Computed values

paramontroseite vanadium dioxide, -1.6% biaxial strain in the (010) plane by MACE-MPA-0 (machine-learned potential) (remark: doubtful: it relaxed to a cell whose proportions differ from the given one's by over 8%) → volume 11.2 Å³ per atom [measured: unstrained VO2 (Pnma): volume = 11.21 Å³/atom (diffraction)]
KCuBi₂O₂Se₂ [P4̄m2] by AM05 → conduction-band effective mass 0.13 m_e
Na2YSbTe4 [P2/m] by LDA → calculated electronic band gap 0.91 eV
Ti₇Mo₆ [R3̄m] by r²SCAN → mean density of states in a window of roughly ±0.4 eV centred on EF 1.012 states/eV per atom
Ga₂AlB₂N₅ [R3m] by sX-LDA → calculated electronic band gap 3.68 eV
FeRu₇ [Fm3̄m] by MACE-MPA-0 (machine-learned potential) → wavenumber of the lowest-lying optical phonon at the Brillouin zone centre (negative if imaginary) 71.92 cm-1
Hf₅SnSi₂ [I4/mcm] by MS1 → mean density of states in a window of roughly ±0.4 eV centred on EF 0.864 states/eV per atom
MnRh5Cu2 [I4/mmm] by PET-OMat-S (machine-learned potential) → enthalpy of formation -0.03 eV per atom